First-principles data

Task: estimate the r2SCAN+D3(BJ) result for Ga$_{2}$InS$_{2}$Se [No. 8].
Answer: CBM effective mass 0.30 m0

Task: estimate the DFT (r2SCAN) result for a (0 0 1) slab of cesium mercury gallium telluride (CsHg$_{2}$GaTe$_{4}$) [No. 23] (d$_{slab}$ = 18.9 Å).
Answer: IP 5.47 eV

Q: What does hybrid DFT (HSE06) give for Li$_{2}$SiS$_{3}$ [No. 44]?
A: The calculated bandgap energy is 2.63 eV.

Task: estimate the GAM result for trirutile-type Ta$_{2}$NiO$_{6}$.
Answer: maximum local spin moment 1.549 μ_B
Experimentally, it has an ordered moment of 1.6 μB (for Ni, 1.5 K, neutron powder diffraction).

Q: What does DFT-PBEsol give for Sc substituting for Hf in HfNb2Mo [F-43m] (1 in 8)?
A: The density of electronic states g(E) within roughly 0.4 eV on either side of the Fermi level is 1.377 states/eV per atom.

Q: What does MACE-MPA-0 (machine-learned potential) give for Al$_{5}$PAsSb$_{3}$ [No. 160]?
A: The elastic stiffness c44 is 25.04 GPa, the Poisson's ratio (Voigt–Reuss–Hill average) is 0.306, the Vickers hardness (empirical model) is 4.129 GPa, the longitudinal acoustic velocity (polycrystalline average) is 5.070 km/s, the v$_{t}$ (polycrystal) is 2.678 km/s and the θ$_{D}$ from the mean sound velocity is 299.4 K.

Q: What does PBEsol+U give for the (11-20) surface of InMnVF6 [P312] (8.2 Å film)?
A: The electron affinity is 3.72 eV.

Q: What does DFT (r2SCAN) give for neutral V$_{\mathrm{S}}$ (site 4 of 5) in TaHf$_{2}$S$_{5}$Te [No. 156] (supercell size: 36 atoms)?
A: The density of electronic states g(E) within roughly 0.4 eV on either side of the Fermi level is 0.421 states/eV per atom.